Crystal, Symmetry, Theory, Calculated Eg (direct) [eV], experiment
orthorhombic Cu2ZnGeS4, -, GGA-PBE, 0.39, "smallest direct gap = 2.38 eV (300 K, electrolyte electroreflectance)"
barium silver oxide (BaAg2O4), Fmmm, HSE06 hybrid DFT, 2.79, -